DFT results

GGA-PBEsol gives Bi2Si2O7 in C2/m (at 3 GPa) a calculated smallest valence-to-conduction band gap at the same k-point of 2.398 eV.
HISS gives Mg2SnPbPAs3 in P1 a calculated smallest valence-to-conduction band gap at the same k-point of 1.343 eV.
HISS+SOC predicts that Cs5F4Cl in C2/m (shear strain of +3.38% between the [100] and [010] directions) has a calculated smallest valence-to-conduction band gap at the same k-point of 7.179 eV.
M06-SX predicts that ordered InAl0.5Ga0.5BAs3 in P1 (in the unit cell of In2AlGaB2P6) has a calculated smallest valence-to-conduction band gap at the same k-point of 1.155 eV.
mBJ predicts that Pb2ZnS3 in Immm has a calculated smallest valence-to-conduction band gap at the same k-point of 1.915 eV.
r2SCAN meta-GGA predicts that ordered Si1.5Ge0.5C3 in Cm ((100) biaxial strain, ε = +0.75%) has a calculated smallest valence-to-conduction band gap at the same k-point of 1.346 eV.
sX-LDA gives tetragonal SiS2 in I-42d ((100) biaxial strain, ε = +0.8%) a calculated smallest valence-to-conduction band gap at the same k-point of 3.923 eV.
HISS+SOC predicts that Pb3Zn2SeTe4 in R3m (on the lattice of Hg3Zn2SeTe4) has a calculated smallest valence-to-conduction band gap at the same k-point of 0.717 eV.
r2SCAN0+SOC gives ordered Mg0.25Hg0.75S in I-42m a calculated smallest valence-to-conduction band gap at the same k-point of 2.221 eV.
HISS predicts that ordered Sr0.5Ca0.5SnO3 in Pmc21 has a calculated smallest valence-to-conduction band gap at the same k-point of 4.898 eV.
HSE06 hybrid DFT gives SrCu2SiS3Se in P1 (+1.6% (001) biaxial strain, out-of-plane dimension fixed) a calculated smallest valence-to-conduction band gap at the same k-point of 2.680 eV.
DFT-LDA predicts that AlB2N2P in I-4m2 (+3% [110] uniaxial strain) has a calculated smallest valence-to-conduction band gap at the same k-point of 1.249 eV.
GW (G0W0@PBE) predicts that KTaO3 in Pm-3m (-1.2% [001] uniaxial strain) has a calculated smallest valence-to-conduction band gap at the same k-point of 4.117 eV. When unstrained KTaO3 (Pm-3m) is measured, the smallest direct gap is 4.35 eV (single crystal, spectroscopic ellipsometry).
PBEsol+SOC gives cubic HgTe in F-43m (+1.5% (110) biaxial strain, out-of-plane dimension fixed) (remark: doubtful: the gap is so narrow that the bands may be crossed or inverted) a calculated smallest valence-to-conduction band gap at the same k-point of 0.028 eV. Experimentally, unstrained HgTe (F-43m) has a band gap of 0 eV (a semimetal, at an unstated temperature).
HSE06 hybrid DFT gives CdAgCl3 in P-31m a calculated smallest valence-to-conduction band gap at the same k-point of 3.743 eV.
r2SCAN meta-GGA gives beta-Cu2HgI4 in I-42m (+3% uniaxial strain along [001], other dimensions held) a calculated smallest valence-to-conduction band gap at the same k-point of 0.835 eV. When Cu2HgI4 (I-42m) is measured, the band gap is 1.96 eV (film, optical measurement).
HISS+SOC predicts that ordered In0.125Ga0.75Al0.125N in P-42m has a calculated smallest valence-to-conduction band gap at the same k-point of 3.576 eV.
HISS gives Mg4ZnS2Se3 in Imm2 (+1.5% biaxial strain in the (001) plane) a calculated smallest valence-to-conduction band gap at the same k-point of 4.064 eV.
BEEF-vdW predicts that ordered Sc0.5In0.25Ga0.25N in P4mm has a calculated smallest valence-to-conduction band gap at the same k-point of 0.659 eV.
GGA-PBEsol gives B1 GaN a calculated smallest valence-to-conduction band gap at the same k-point of 2.789 eV. Measurements on GaN (P63mc) find a band gap of 3.34 eV.
rev-vdW-DF2 gives MgAl2S4 in R-3m a calculated smallest valence-to-conduction band gap at the same k-point of 2.005 eV. Experiment gives MgAl2S4 (Pnma) a band gap of 4.14 eV (single crystal, 300 K, optical energy gap).
HSE06 hybrid DFT gives ordered Mg0.5Cd1.5SnO4 in R-3m a calculated smallest valence-to-conduction band gap at the same k-point of 2.090 eV.
HSE06 hybrid DFT gives CsRb2AsF6 in R3 (in the unit cell of CsRb2SbF6) a calculated smallest valence-to-conduction band gap at the same k-point of 6.285 eV.
HSE06+D3(BJ) gives Mo3S3Se2Te in Cm ((001) biaxial strain, ε = -0.75%) a calculated smallest valence-to-conduction band gap at the same k-point of 1.750 eV, an E_strained − E_unstrained of 1.702 meV/atom and a mean in-plane stress (negative in compression) of -2.019 GPa.